## hexagonal AuLaSb in #194, substitutional lead on the antimony site, 1 of 12 replaced
r2SCAN results
remark: doubtful
energy of substitution: 1.02 eV

## triclinic Y₆As₂Sb₃Bi in #2, neutral missing yttrium atom (next to 2 As, 1 Bi and 3 Sb), 36-atom supercell, referenced to the pure elements
OFR2 results
remark: doubtful: it includes the strain energy of another functional's geometry
defect formation energy: 5.19 eV

## monoclinic WTaS₃Se in #6, freestanding sheet, 1-layer
HSE06+D3(BJ) results
calculated bandgap energy: 0.00 eV

## tetragonal Al₄AuPt in #123, neutral missing aluminum atom, 24 atoms per supercell
SCAN results
density of states within about 0.4 eV of the Fermi energy: 0.332 states/eV per atom

## monoclinic GaIn₅PAs₅ in #8
SevenNet-0 (machine-learned potential) results
K0: 46 GPa

## AlZn₂Pd₆La₃, (101̄0)-cut slab, thickness ≈ 10 Å, indices referred to the ordered cell, Ce substituted for the outermost La
PBEsol results
remark: doubtful: the cells may differ in a second way, such as a distortion that only some of them made, so their differences needn't come from the stated change
mean nearest-neighbor separation: 2.593 Å
out-of-plane distance between the outermost atoms: 7.768 Å
distance from a substituted site to the nearest host atom in the film: 2.830 Å

## CmPd3 in Pm-3m, (111) surface, 7.1 Å film
LDA results
remark: not the ground state; doubtful: it includes the strain energy of another functional's geometry
surface energy per unit area: 1.66 J/m²

## cubic Fe₄ZnMnO₈ in #216, substitutional nickel on the iron site, 1 of 8 replaced
r2SCAN+rVV10 results
remark: doubtful: the average over energy may be far from the value at the Fermi level itself, and can even change the other way
density of states within about 0.4 eV of the Fermi energy: 0.267 states/eV per atom
degree of spin polarisation around EF: 70.88 %

## trigonal Ni₃Co₄Ir in #156, (112̄0) surface plane, 5.1 Å thick
HSE12s results
remark: doubtful: it includes the strain energy of another functional's geometry
surface energy per unit area: 1.67 J/m²

## MgAl2SeS3 in Cm
TM results
remark: doubtful
mh* (harmonic average over directions): 1.187 m_e

## monoclinic VHf₂NaF₁₁ in #12, substitutional chlorine on the fluorine site (site 1 of 5), 1 of 22 replaced
r2SCAN results
net spin magnetic moment per cell: 6 Bohr magnetons
largest on-site spin moment: 2.423 Bohr magnetons

## cadmium thiochromite thiospinel
r2SCAN results
cell length a: 10.28 Å
measured: a = 10.217 Å (diffraction)

## Ag4Cd2SiGeS8 in Pm
CAM-B3LYP results
median photon energy hν for optical transitions: 10.02 eV

## monoclinic AlGa₆P₂As₅ in #8, substitutional selenium on the phosphorus site (next to 1 Al and 3 Ga), 1 of 6 replaced
r2SCAN results
energy of substitution: 0.87 eV

## orthorhombic Mo₃CP in #63
PBEsol results
average volume per atom: 12.6 Å^3/atom

## orthorhombic Sn₄CaSe₅ in #71, neutral missing tin atom (site 2 of 2), 30 atoms per supercell
HSE06 results
calculated width of the largest electronic gap close to EF: 0.619 eV
calculated gap between the highest occupied and lowest unoccupied levels: 0.000 eV

## orthorhombic germanium monoselenide in #44, (100) surface plane, 11.3 Å thick
optB88-vdW results
remark: doubtful: it includes the strain energy of another functional's geometry
surface energy per unit area: 0.47 J/m²

## rhombohedral WSiC₂ in #160, neutral missing carbon atom (4-fold site), 28 atoms per supercell
r2SCAN results
density of states within about 0.4 eV of the Fermi energy: 0.372 states/eV per atom

## trigonal Zr₆ON in #149
MACE-MPA-0 (machine-learned potential) results
average volume per atom: 18.2 Å^3/atom

## hexagonal Ga₂Au₃Pd₃ in #189, substitutional lithium on the palladium site, 1 of 9 replaced
r2SCAN results
energy of substitution: -0.21 eV

## orthorhombic HgCu₂SiSe₂Te₂ in #42, substitutional gallium on the mercury site, 1 of 4 replaced
r2SCAN results
energy of substitution: 0.15 eV

## rhombohedral Co₂VSi₃ in #160
PBEsol results
c33: 331.8 GPa
c44: 92.87 GPa
ν_VRH: 0.311
polycrystalline longitudinal elastic wave velocity vl: 7.524 km s⁻¹
transverse elastic wave velocity in the polycrystal: 3.940 km s⁻¹
Debye temperature ΘD from the average sound velocity: 561.2 K

## triclinic GaAg₂PdF₆ in #2, neutral palladium-on-silver antisite defect, 30 atoms per supercell
PBEsol results
remark: doubtful: the average over energy may be far from the value at the Fermi level itself, and can even change the other way
density of states within about 0.4 eV of the Fermi energy: 0.447 states/eV per atom

## HgZn2SSe2 in I-4m2
HSE06 results
calculated smallest valence-to-conduction band gap at the same k-point: 1.394 eV